Formula, Space group, Case, Method, Remark, Result, experiment
MgPb2SSe2, Immm, -, GGA-PBE, -, cell volume per atom 27 Å3/atom, -
Sn2CuIn2Pd3, Pmm2, -, MACE-MPA-0 (machine-learned potential), doubtful: it relaxed to a cell whose proportions differ from the given one's by over 8%, G_VRH 11.78 GPa; isotropic Young's modulus in the Voigt–Reuss–Hill (VRH) scheme 32.96 GPa; Poisson's ratio (Hill) 0.399; v_L (polycrystal) 2.808 km/s; S-wave velocity of the polycrystalline material 1.152 km/s; Debye temperature from elastic wave velocities 143.3 K, -
V4CN3, Cmmm, -, DFT-LDA, -, DOS within ~0.2 eV of E_F 0.716 states/eV per atom; G_VRH 194.0 GPa; isotropic Young's modulus in the Voigt–Reuss–Hill (VRH) scheme 490.2 GPa; Poisson's ratio (Hill) 0.263; v_L (polycrystal) 9.750 km/s; S-wave velocity of the polycrystalline material 5.526 km/s, -
15R-ZnS, R3m, -, Stillinger-Weber (force field), -, cell volume per atom 20 Å3/atom, "volume 19.85 Å³/atom (15-layer polytype, diffraction)"
Sc2LuLaO6, P-3m1, -, SevenNet-0 (machine-learned potential), -, B_0 151 GPa, -
HfSnPb2O6, R3m, -1.5% uniaxial deformation along [11-20], HSE06@PBE, "doubtful: the step to a band edge, which was taken from another method's bands, may not hold here", calculated smallest valence-to-conduction band gap at the same k-point 4.501 eV, -
zincospiroffite (Zn2Te3O8), -, (001) in-plane biaxial strain of +1%, GGA-PBEsol, -, unit-cell edge length a 12.70 Å; b-axis lattice constant 5.260 Å; c 11.60 Å; ρ 5.576 g cm⁻³; mean distance to the closest neighbouring atom 1.940 Å; minimum first-shell distance around Zn 2.013 Å, "Zn2Te3O8 (C2/c): a = 12.681, b = 5.2, c = 11.786 Å (single crystal, single-crystal X-ray diffraction, on the paper's own axes)"
Co4Ni3Cu, Pmmm, -, EAM (force field), -, G_VRH 71.29 GPa; isotropic Young's modulus in the Voigt–Reuss–Hill (VRH) scheme 188.2 GPa, -
Au3Cu3Sn2, R-3m, -, MACE-MPA-0 (machine-learned potential), without LO-TO splitting, highest optical phonon frequency at Γ 140 cm-1, -
TiZrH2, Pm, -, MS2, doubtful: it includes the strain energy of another functional's geometry, formation energy per atom -0.4 eV per atom, -
Ge4WSiO8, P2/m, -, PET-MAD-S 1.6 (machine-learned potential), -, lowest zone-centre optic mode frequency (negative when imaginary) 91.94 cm-1, -
Ga4PAs3, P3m1, at 1.5 gigapascals, PW91, -, cell volume per atom 23 Å3/atom, -
Ti2SnSiO8, Pmmm, at 4 GPa, r²SCAN, -, cell volume per atom 10 Å3/atom, -
YB3O6 (yttrium metaborate), Ibam, (100) in-plane biaxial strain of +1.2%, GGA-PBEsol, -, conduction-band effective mass 0.90 m₀, -
Sn3Si7, R3m, +2% uniaxial strain along [11-20], PET-OMAD-S (machine-learned potential), -, "strain energy 2.380 meV/atom; uniaxial stress (+ tensile, − compressive) 1.630 GPa", -
Nb2Ti3MoN6, P4/mmm, fixed HfTi3Nb2N6 cell, GGA-PBEsol, -, DOS within ~0.4 eV of E_F 0.523 states/eV per atom, -
SiGe, P3m1, -, HSE06@PBE, -, calculated smallest valence-to-conduction band gap at the same k-point 1.145 eV, -
SrZrPt2Bi2, R3m, +0.75% biaxial strain in the (0001) plane, GGA-PBEsol, -, "DOS within ~0.2 eV of E_F 0.126 states/eV per atom; strain energy 1.213 meV/atom; average in-plane normal stress (+ tensile, − compressive) 1.095 GPa", -
SrReH9, P63/mmc, -, GGA-PBE, -, lowest zone-centre optic mode frequency (negative when imaginary) 50.65 cm-1; mean clamped-ion dielectric constant 3.915, -
PbCl2 (lead chloride), -, "sheet, ε_biax = +4.5% in plane", WC, without LO-TO splitting, highest optical phonon frequency at Γ 163 cm-1, -
ZnTe (zinc telluride), P63mc, -, GGA-PBE, -, cell volume per atom 30 Å3/atom, ZnTe (F-43m): volume 28.08 Å³/atom (diffraction)
Pb2HfGeN4, Cm, -, GGA-PBE, -, cell volume per atom 17 Å3/atom, -
NiAs-type CrSb, P63/mmc, -, r²SCAN, -, net spin moment 1.6 μB per atom, -
V2BaO5, C2, -, r²SCAN, -, net spin moment 0.0 μB per atom, -